formula & symmetry & system & method & remark & result & experiment \\
\hline
hexagonal La2O3 & P-3m1 & - & DFT (PBE) & - & arithmetic mean of the Voigt and Reuss shear moduli 36.79 GPa; VRH Young's modulus 99.66 GPa; elastic tensor component C11 197.4 GPa; elastic tensor component C12 118.5 GPa; elastic tensor component C13 77.97 GPa & - \\
Cu2NiSnS4 & I-42m & - & DFT (PBE) & - & cell volume per atom 19.4 Å³ per atom & - \\
rhombohedral NiAgCu4Al2 & R3m & - & PET-OMat-S (machine-learned potential) & - & lowest q = 0 optical phonon frequency ν_opt (minus sign if imaginary) 67.74 cm⁻¹ & - \\
tetragonal TiTaO4 & I-4m2 & - & DFT (PBE) & - & E_f -2.84 eV/atom & - \\
tetragonal Fe3Co2 & P4/mmm & - & DFT (PBE) & - & magnetic moment 2.30 μB/atom & - \\
orthorhombic WMo2 & Fmmm & +2% axial strain in the [001] direction & DFT (LDA) & - & D(E) averaged from about 0.2 eV below to about 0.2 eV above E_F 0.552 states/eV per atom; mean Fermi velocity ⟨v_F⟩ 7.772 10⁵ m/s & - \\
rhombohedral Hg2SSe & R-3m & - & DFT (LDA) & - & cell volume per atom 21.0 Å³ per atom & - \\
trigonal Ga2PAs & P3m1 & (10-10) plane strained biaxially by -3% & PBE+D3 & - & strain energy E_s 20.73 meV per atom; direction-averaged in-plane stress σ_ip (positive for tension) -5.174 GPa & - \\
monoclinic La3Sc2N5 & C2/m & (001) plane strained biaxially by +1% & DFT (PBEsol) & - & cell volume per atom 15.5 Å³ per atom & - \\
trigonal WReS3Se & P3m1 & - & DFT (PBE) & doubtful: it includes the strain energy of another functional's geometry & E_f -0.48 eV/atom & - \\
hexagonal TiWNS & P-6m2 & - & DFT (LDA) & - & D(E) averaged from about 0.2 eV below to about 0.2 eV above E_F 0.566 states/eV per atom & - \\
PtSeTe & P3m1 & - & MACE-MPA-0 (machine-learned potential) & doubtful: it relaxed to a cell whose proportions differ from the given one's by over 8% & cell volume per atom 23.9 Å³ per atom & - \\
VSn2PtS8 & - & free-standing 2D crystal, -1.6% in-plane biaxial strain & DFT (PBE) & - & electron work function 5.85 eV & - \\
GaSn11 & Cm & -0.8% biaxial strain in the (001) plane & DFT (PBEsol) & doubtful & strain energy E_s 1.025 meV per atom & - \\
monoclinic LaScSi2O7 & C2 & - & MACE-MPA-0 (machine-learned potential) & without LO-TO splitting & highest Γ-point phonon frequency 940 cm⁻¹ & - \\
dhcp Pd & P63/mmc & - & DFT (PBEsol) & - & compression modulus 204 GPa & Pd (Fm-3m): bulk modulus = 181 GPa \\
trigonal InGaAsSb & P3m1 & strained +4.5% in shear between [0001] and [1-100] & CHGNet 0.3.0 (machine-learned potential) & - & lowest q = 0 optical phonon frequency ν_opt (minus sign if imaginary) 25.39 cm⁻¹ & - \\
tetragonal Mg2Cu5 & I4/mmm & +3% (001) biaxial strain, out-of-plane dimension fixed & DFT (PBE) & - & D(E) averaged from about 0.2 eV below to about 0.2 eV above E_F 0.342 states/eV per atom; direction-averaged in-plane stress σ_ip (positive for tension) 4.804 GPa & - \\
K2AgBiSb2 & P-4m2 & - & RPBE & - & lowest q = 0 optical phonon frequency ν_opt (minus sign if imaginary) 40.43 cm⁻¹ & - \\
orthorhombic Co3Ni3Cd2N2 & Pmmm & +1.5% axial strain in the [100] direction & DFT (r2SCAN) & - & D(E) averaged from about 0.2 eV below to about 0.2 eV above E_F 0.469 states/eV per atom; DOS spin polarization near E_F -53.54 %; largest single-site spin moment (m_max) 1.375 μ_B & - \\
hexagonal AuCoAs & P-62m & - & PW91 & - & D(E) averaged from about 0.2 eV below to about 0.2 eV above E_F 0.992 states/eV per atom; DOS spin polarization near E_F -58.50 %; largest single-site spin moment (m_max) 0.908 μ_B & - \\
trigonal Cd2SnSe2Te & P3m1 & - & DFT (PBE) & - & E_f -0.40 eV/atom & - \\
rhombohedral SbIn3O6 & R3 & - & DFT (PBE) & - & electron band mass 1.19 m_e & - \\
orthorhombic BiInO3 & Pnma & (001) plane strained biaxially by +3% & DFT (PBE) & - & longest Bi–neighbour distance in the first coordination sphere 2.288 Å; ε_⊥ (normal to the (001) plane) -2.684 % & - \\